Simulation summary

1. Ru2TiAl (001) surface in Pmma, orthorhombic: RPBE (remark: on (001), C next to Ru, O to Al and Ru) barrier to splitting gaseous CO in RPBE 0.61 eV, barrier to splitting adsorbed CO in RPBE 2.41 eV, transition-state energy for splitting CO in RPBE 0.61 eV, energy of CO's fragments side by side in RPBE -0.26 eV
2. Fe14CoAl (001) surface in Cmmm, orthorhombic: r2SCAN (remark: on the Fe side of (001), next to Fe) barrier to splitting adsorbed NH3 in r2SCAN 0.73 eV, barrier to splitting gaseous NH3 in r2SCAN 0.10 eV, energy of NH3's fragments side by side in r2SCAN -1.36 eV, transition-state energy for splitting NH3 in r2SCAN 0.1 eV
3. SrMg2B30C6N24 in P-3, trigonal: r2SCAN density 2.39 g/cm³, cohesive energy 6.58 eV/atom
4. Al3SbTe6 in P-31c, trigonal: r2SCAN bulk modulus 10 GPa
5. trisodium niobate in P2/c, monoclinic: r2SCAN electron hopping barrier 0.04 eV
6. 1T-hafnium(IV) telluride: r2SCAN+rVV10 density 7.78 g/cm³, energy above competing phases -125 meV/atom, cohesive energy 4.88 eV/atom, states at Fermi level 0.12 per eV per atom
7. FeVSi2O6 (010) surface in Pbca, orthorhombic, on: cation, u: V 2.5: r2SCAN+U with 2.5 eV on V adsorption energy of CO on a metal or metalloid ion -0.92 eV, adsorption energy of H2O on a metal or metalloid ion -1.30 eV, adsorption energy of CO on a metal or metalloid ion less that of H2O 0.38 eV
8. indium oxide hydroxide in Pmn21, orthorhombic: HSE06 volume 10 Å³ per atom [experiment: volume 9.80 Å³/atom (diffraction)]